Calculated properties

crystal  space group  system  experiment  theory  remark  result
Sr6CaHf(BO3)6  R-3  Be on B's site, in the growth that favours it most  -  r²SCAN with HSE06 band edges  -  defect formation energy at mid-gap 0.53 eV
C15 HfW2(100) surface  -  2 W termination above Hf  -  r2SCAN meta-GGA  -  work function Φ 4.05 eV
m-HfO2  -  magnesium-lutetium pair (MgHf–LuHf)  -  r2SCAN meta-GGA  the host may rearrange around Lu_Hf–Mg_Hf(-1)  metastable (−/2−) level relative to the valence band maximum 0.88 eV
triclinic CaSi2O5  -  native silicon interstitial (Si_i), Δμ at the growth limit of lowest defect ΔHf  -  r²SCAN with HSE06 band edges  -  defect formation energy at mid-gap 5.23 eV
schafarzikite-type MgSb2O4  -  magnesium monovacancy (VMg)  -  HSE06 hybrid DFT  -  (−/2−) level relative to the valence band maximum 0.99 eV; (−/2−) level's depth below the conduction band minimum 2.43 eV
double perovskite Ba2InNbO6  -  electron self-trapping  -  r2SCAN meta-GGA  -  trapping energy 0.55 eV; depth of the level below the bottom of the conduction band 1.43 eV; lattice deformation energy 0.88 eV
Sn3GeO8  Immm  native tin interstitial (Sn_i)  -  DD-RSH-CAM  further charges may be stable  (4+/2+) level relative to the valence band maximum 2.73 eV; (4+/2+) level's depth below the conduction band minimum 1.47 eV; (2+/+) level relative to the valence band maximum 4.12 eV; (2+/+) level's depth below the conduction band minimum 0.08 eV; (+/0) level relative to the valence band maximum 4.18 eV; (+/0) level's depth below the conduction band minimum 0.02 eV
HfZrO4  -  K migration by the interstitial mechanism, ordered ferroelectric, charge +1  -  RPA+ on r²SCAN's orbitals  this method missed its lab check  migration energy along the [0 0 1] direction 1.61 eV
In3SeBr7  P3m1  -  -  r²SCAN+rVV10  -  centre-to-centre layer separation in the crystal 6.27 Å; min. interlayer contact length 3.81 Å
LiNbO3-type ZnSnO3  R3c  O vacancy  -  DD-RSH-CAM  further charges may be stable  (2+/0) level relative to the valence band maximum 3.51 eV; (2+/0) level's depth below the conduction band minimum 0.86 eV
SrTiO3(011) surface  Imma  O (out of SrO2) termination above Ti, from the bulk band edges  SrTiO3 (cubic perovskite, Pm-3m): ionisation energy 7.5 eV ((001) face, photoelectron spectroscopy)  r2SCAN meta-GGA  -  ionisation energy 7.46 eV
BaLa2O4  Pnma  -  -  r2SCAN meta-GGA  -  ΔEf -3.43 eV/atom
Nb3SeBr3Cl4  P3m1  -  -  r²SCAN+rVV10  -  exfoliation energy per unit area 15.2 meV/Å²; E_exfoliation 58 meV atom⁻¹; vacuum potential jump across the isolated layer 0.38 eV; monolayer thickness excluding van der Waals radii 3.47 Å; monolayer strain on release from the crystal 0.0 %
CuAuSe4(10-1) surface  P21/m  Se termination above 2 Se, from the bulk band edges  -  r2SCAN meta-GGA  -  ionisation energy 5.16 eV
InGaO3  R-3  indium monovacancy (VIn), Δμ at the growth limit of lowest defect ΔHf  -  r²SCAN with HSE06 band edges  further charges may be stable  defect formation energy at mid-gap 5.06 eV
Sr2TaMoO6(001) surface  I4/m  TaMoO4 termination above Sr2O2, from the bulk band edges  -  r²SCAN+U  -  ionisation energy 3.92 eV